First-principles data

Task: estimate the LDA (VWN) result for Zr2S2SeTe in #156 (+0.5% isotropic strain within the (0001) plane).
Answer: density of states within about 0.2 eV of the Fermi level 0.254 states/eV per atom

Q: What does optB86b-vdW give for Co3PdGeSi3 in R3?
A: The density of states within about 0.2 eV of the Fermi level is 0.437 states/eV per atom.

Task: estimate the r²SCAN result for LuPd2Ga2 in I4/mmm.
Answer: volume 17.7 Å³/atom

Q: What does AM05 give for MgCd6O7 in #44 (remark: doubtful: the gap is so narrow that the bands may be crossed or inverted)?
A: The computed band gap is 0.02 eV.

Task: estimate the r²SCAN result for Mg4Pt3AuGa2 in #5 (+1% isotropic strain within the (001) plane).
Answer: lowest optical phonon at the zone centre (negative if imaginary) 48.99 cm⁻¹

Task: estimate the PBEsol result for BaAl2Si2 in #164.
Answer: bulk modulus 60 GPa

Q: What does r²SCAN+D3(BJ) give for tungstenite (tungsten disulfide) in #194 (under 4 GPa) (remark: without LO-TO splitting)?
A: The top optical phonon is 456 cm-1.
Experiment gives WS2 (P63/mmc) at ambient pressure a highest zone-centre phonon of 438.3 cm⁻¹ (powder, 300 K, infrared reflectance).

Q: What does rVV10 give for Li2TeIBr5 in #8 (uniaxial [100] strain of +2%)?
A: The volume is 29.3 Å³/atom.